DFT results

2H-WSe2 (P63/mmc), +2% biaxial strain in the (0001) plane, other dimensions held | PBE0 | theoretical band gap: 2.04 eV [measured: unstrained WSe2 (2H, P63/mmc): band gap 1.2 eV]
rhombohedral CdSiO3 (cadmium metasilicate) (R32) | MACE-MPA-0+D3(BJ) (machine-learned potential) | cell volume per atom: 10.3 A^3/atom [measured: CdSiO3 (P21/c): volume 12.62 Å³/atom (293 K, diffraction)]
Bi3SbTe6, 2D sheet, +2.4% uniaxial strain along the shortest lattice vector | RPBE | ionization energy: 5.23 eV
orthorhombic GaAl2N3 (C222), under an applied pressure of 7.5 GPa | LAK | average electron effective mass: 0.39 m₀
Mg2GeSnO6 (Cc), +1% biaxial strain in the (100) plane | r²SCAN | theoretical direct band gap: 2.834 eV
rock-salt scandium mononitride, +1.5% shear, axes [001] and [110] | GGA-PBE | average nearest-neighbor distance: 2.259 Å | shortest N–neighbor distance in the first coordination shell: 2.259 Å | longest N bond length in the first coordination shell: 2.259 Å
rhombohedral Ta5V2C6Si (R3m), (0001) biaxial strain, ε = +3% | r²SCAN | lattice constant a: 3.200 Å | unit-cell edge length c: 55.94 Å | crystallographic density Dx: 11.12 g/cm3 | average nearest-neighbor distance: 2.222 Å | shortest Si–neighbor distance in the first coordination shell: 2.747 Å | longest Si bond length in the first coordination shell: 3.200 Å
tetragonal TaO2F (tantalum dioxide fluoride) (P4/mmm) | r²SCAN | crystallographic density Dx: 6.346 g/cm3 | average nearest-neighbor distance: 1.957 Å | lattice constant a: 3.861 Å | unit-cell edge length c: 4.071 Å | average distance from the Ta site to its 6 nearest neighbors: 1.966 Å
trigonal Pb2SnNb3O9 (P-3m1), uniaxial strain ∥ [11-20]: -1% | vdW-DF-cx | theoretical band gap: 0.00 eV
tetragonal Ti2Pt2GeSi (P-4m2) | LDA (remark: without LO-TO splitting) | highest-frequency Γ mode without LO–TO splitting: 345 1/cm
ZrTiN2 (Cmmm), +1% biaxial strain in the (010) plane | PET-MAD-S 1.6 (machine-learned potential) | cell volume per atom: 11.0 A^3/atom
tetragonal Hf2NS (P4/mmm) | GGA-PBE | heat of formation: -1.08 eV per atom